| crystal | space group | case | method | result | observed |
|---|---|---|---|---|---|
| CuPt-ordered Ga₀.₅Al₀.₅As | R3m, #160 | - | r2SCANh | E_form -0.57 eV per atom | - |
| cubic C9 La4 | I4̄3d, #220 | - | a learned potential, on a structure that the potential relaxed and DFT didn't | MLIP-relaxed volume (no DFT relaxation) 15.35 A^3/atom; E_f (MLIP energy and geometry, not DFT-relaxed) -0.217 eV per atom; MLIP energy above competing phases (MLIP-relaxed structure, no DFT relaxation) 67 meV per atom | - |
| tetragonal Ag5 Cs1 Te3 | P4₂/mnm, #136 | - | HSE06 | mean atomic volume 28.6 A^3/atom | volume 27.51 Å³/atom (diffraction) |
| Mg2Ir6B | Fm-3m | - | r2SCAN | ρ 16.04 g/cm³; E_compound − E_competing phases 43 meV per atom; cohesive energy Ec 6.13 eV per atom; N(EF) 0.71 per eV per atom | - |
| BiAl2SbO6 | P4/m | - | r2SCAN | ρ 6.37 g/cm³; E_compound − E_competing phases 53 meV per atom; cohesive energy Ec 5.20 eV per atom | - |
| tetragonal Hf1 N12 Y10 | I4mm, #107 | - | r2SCAN | elongation of the equilibrium crystal habit 1; flatness of the equilibrium crystal shape 1.02; dominant facet family's share of the equilibrium crystal shape (ECS) area 66 %; weighted surface energy of the Wulff shape 1.04 J m-2; formation energy of a 5-nanometer particle -1.691 eV per atom; Wadell sphericity of the Wulff polyhedron 0.81 | - |
| orthorhombic Al2 Cu1 N4 P1 | Pnma, #62 | - | an optimally tuned hybrid (PBE-based) | tuned short-range exact-exchange admixture 28.9 %; quadratic spread of the Wannier function used to tune the functional 2.75 Å² | - |
| RbTl3V2O7 | P3m1 | - | r2SCAN | mean atomic volume 18.7 A^3/atom | - |
| monoclinic O12 Sn5 Ti1 | P2/c, #13 | - | G0W0@r2SCAN, before the exciton | calculated Eg (G0W0, no excitonic correction) 4.23 eV | - |
| RbAuO | I4/mmm | - | G0W0 with spin-orbit coupling | calculated band gap Eg 3.30 eV | - |
| tetragonal Cd1 Hg2 Mg1 Te4 | I4̄2m, #121 | - | the study of doping limits (r2SCAN+rVV10, against HSE06's band edges) | n-type pinning energy below the CBM -0.08 eV; p-type doping limit above the VBM 0.04 eV | - |
| tetragonal Ag1 Rh5 Sn2 | I4₁/amd, #141 | (102)-oriented surface | PET-MAD | MLIP molecular adsorption energy of H₂O (MLIP-relaxed structures) -0.40 eV | - |
| Pb3S2F2 | I213 | - | r2SCAN | E_form -1.32 eV per atom | - |
| orthorhombic Al1 Au2 Ir2 Ti2 | Immm, #71 | - | r2SCAN | E_form -0.72 eV per atom | - |
| KNbTeO6 | Ima2 | - | PBEsol | calculated band gap Eg 2.46 eV | - |
| tetragonal Hf4 Mg3 N8 Nb1 | P4̄m2, #115 | (100)-oriented surface, slab: large | r2SCAN | r²SCAN adsorption energy of H -0.58 eV | - |